DFT results

| Crystal | Symmetry | Case | Functional | Result | measured |
|---|---|---|---|---|---|
| ordered Cd₀.₂₅Zn₀.₇₅O | R3m, no. 160 | at 3 GPa | DD-r²SCANH | theoretical Eg (direct) 2.132 eV | Cd0.25Zn0.75O (alloy, P63mc): band gap 2.46 eV (film, near-band-edge luminescence) |
| InGeS₃ | C2/m, no. 12 | -3% biaxial strain in the (001) plane | TASK | theoretical Eg (direct) 2.240 eV | - |
| B₂PAs | P4̄m2, no. 115 | +1.5% shear strain between [100] and [001] | HSE06 | theoretical Eg (direct) 2.007 eV | - |
| Zn₃In₂O₆ | R3m, no. 160 | +3% biaxial strain in the (0001) plane | r²SCAN0 | theoretical Eg (direct) 3.233 eV; strain-induced change in total energy 20.97 meV atom⁻¹; mean biaxial stress (tension positive) 8.440 GPa | unstrained Zn3In2O6 (lamellar, wurtzite-type ZnO slabs interspersed with InO3 lamella, R-3m): band gap 2.6 eV |
| tungsten trifluoride (WF₃) | C2/m, no. 12 | +2.4% biaxial strain in the (001) plane | HISS | theoretical Eg (direct) 1.319 eV | - |
| calcium oxide (CaO) | - | - | HSE06 | theoretical Eg (direct) 5.747 eV | smallest direct gap 6.88 eV (NaCl structure, 2 K, at X) |
| SnPSe | Immm | - | HSE06 | theoretical Eg (direct) 1.137 eV; hole effective mass (harmonic mean over directions) 0.622 m_e | - |
| Cu₂CaGeTe₄ | I4̄2m, no. 121 | -2.4% biaxial strain in the (100) plane, other dimensions held | GAM | theoretical Eg (direct) 0.718 eV | - |
| zinc indium selenide (ZnIn₂Se₄) | P4̄2m, no. 111 | +1% biaxial strain in the (001) plane | vdW-DF3-opt1 | theoretical Eg (direct) 0.791 eV | unstrained ZnIn2Se4 (alloy, I-42m): smallest direct gap 1.82 eV |
| Cd₃Sn₃Se₅Te | P3m1, no. 156 | - | evGW0@r²SCAN | theoretical Eg (direct) 1.532 eV | - |
| Cd5S2Se3 | R3m | - | r2SCAN | theoretical Eg (direct) 1.063 eV | - |
| Cd₂Ga₂O₅ | R3m, no. 160 | on the lattice of Cd2In2O5 | HSE06 | theoretical Eg (direct) 1.295 eV | - |
| LiZrIrPb | F4̄3m, no. 216 | - | HSE06 | theoretical Eg (direct) 2.395 eV; hole effective mass (harmonic mean over directions) 0.570 m_e | - |
| ordered Ca₂NCl₀.₅I₀.₅ | P6̄m2, no. 187 | at 2 GPa | HSE06 | theoretical Eg (direct) 3.612 eV | - |
| K₂BaTa₂O₇ | I4/mmm, no. 139 | - | HSE03 | theoretical Eg (direct) 3.583 eV | - |
| InSbGeTe₄ | R3m, no. 160 | - | HSEsol+SOC | theoretical Eg (direct) 0.470 eV | - |
| zinc metatitanate (ZnTiO₃) | P1̄, no. 2 | +2% biaxial strain in the (001) plane | PBEsol | theoretical Eg (direct) 3.282 eV | unstrained ZnTiO3 (R-3): band gap 3.1 eV |
| phosphonium bromide (PH₄Br) | P4/nmm, no. 129 | +3% shear strain between [100] and [001] | DD-r²SCANH | theoretical Eg (direct) 6.662 eV | - |
| magnesium germanium nitride (MgGeN₂) | I4̄2d, no. 122 | - | RS-DDH | theoretical Eg (direct) 4.251 eV | MgGeN2 (Pna21): band gap 4.28 eV (film, optical transmittance) |
| ordered Mg₀.₅Hg₀.₅Te | Pmn2₁, no. 31 | at 4 GPa | LDA | theoretical Eg (direct) 0.663 eV | - |
| ordered Ge₀.₅Si₀.₅C | P6̄m2, no. 187 | +1% uniaxial strain along [11-20], other dimensions held | rev-vdW-DF2 | theoretical Eg (direct) 1.570 eV | - |
| BeHgZn₂S₄ | R3m, no. 160 | - | DD-RSH-CAM | theoretical Eg (direct) 2.470 eV | - |
| LuAgSSe | R3̄m, no. 166 | +3% biaxial strain in the (11-20) plane | HISS | theoretical Eg (direct) 2.584 eV | - |
| B₂Al₂NP₃ | C2, no. 5 | - | vdW-DF3-opt2 | theoretical Eg (direct) 0.235 eV | - |